{"compound": "B2 ScIr", "space_group": "Pm3̄m, No. 221", "method": "LDA", "atomic volume [Å³/atom]": 16, "experiment": "volume = 16.48 Å³/atom (diffraction)"}
{"compound": "H₂SO₄", "space_group": "C2/c, No. 15", "system": "at a pressure of 6 GPa", "method": "rVV10", "atomic volume [Å³/atom]": 9, "experiment": "H2SO4 (C2/c) at ambient pressure: volume = 11.15 Å³/atom (diffraction)"}
{"compound": "GeSb2S4", "space_group": "R-3m", "method": "r2SCAN+rVV10", "atomic volume [Å³/atom]": 23}
{"compound": "HgMg3Te4", "space_group": "Amm2", "method": "r²SCAN", "atomic volume [Å³/atom]": 34}
{"compound": "Si₃MoRu₂", "space_group": "P4/mmm, No. 123", "method": "r2SCAN+SOC", "atomic volume [Å³/atom]": 13}
{"compound": "BeHg₃Te₄ (beryllium mercury telluride)", "space_group": "P3m1, No. 156", "method": "r²SCAN", "atomic volume [Å³/atom]": 32}
{"compound": "KCa2TaO5", "space_group": "Immm", "method": "r²SCAN", "atomic volume [Å³/atom]": 14}
{"compound": "TaCr2", "space_group": "Fd-3m", "system": "+1.5% biaxial strain in the (111) plane", "method": "r2SCAN+SOC", "atomic volume [Å³/atom]": 14, "experiment": "unstrained TaCr2 (P63/mmc): volume = 14.11 Å³/atom (diffraction)"}
{"compound": "B₄N₂PAs", "space_group": "P3m1, No. 156", "system": "at a pressure of 3 GPa", "method": "GFN1-xTB (tight binding)", "atomic volume [Å³/atom]": 9}
{"compound": "Cu₂Bi₂O₂SSe", "space_group": "P4mm, No. 99", "system": "ε_[001] = +1.2%, uniaxial", "method": "PBEsol+D3(BJ)", "atomic volume [Å³/atom]": 16}
{"compound": "InAlB₂Sb₂P₂", "space_group": "Pmm2, No. 25", "method": "GAM", "atomic volume [Å³/atom]": 20}
{"compound": "ZnZr₃N₄ (zinc zirconium nitride)", "space_group": "I4/mmm, No. 139", "method": "HSE06", "atomic volume [Å³/atom]": 12}
{"compound": "Ti₃GaC (titanium gallium carbide)", "space_group": "Pm3̄m, No. 221", "method": "SG4", "atomic volume [Å³/atom]": 14}
{"compound": "AgHg₂GaS₄ (silver mercury gallium sulfide)", "space_group": "I4̄2m, No. 121", "method": "BLYP", "atomic volume [Å³/atom]": 26}
{"compound": "SiO₂", "space_group": "Pnma, No. 62", "method": "r2SCAN+rVV10", "atomic volume [Å³/atom]": 8, "experiment": "SiO2 (P3221): volume = 12.57 Å³/atom (diffraction)"}
{"compound": "LiCl (lithium chloride)", "space_group": "P6₃/mmc, No. 194", "method": "r²SCAN", "atomic volume [Å³/atom]": 20, "experiment": "LiCl (Fm-3m): volume = 17.00 Å³/atom (diffraction)"}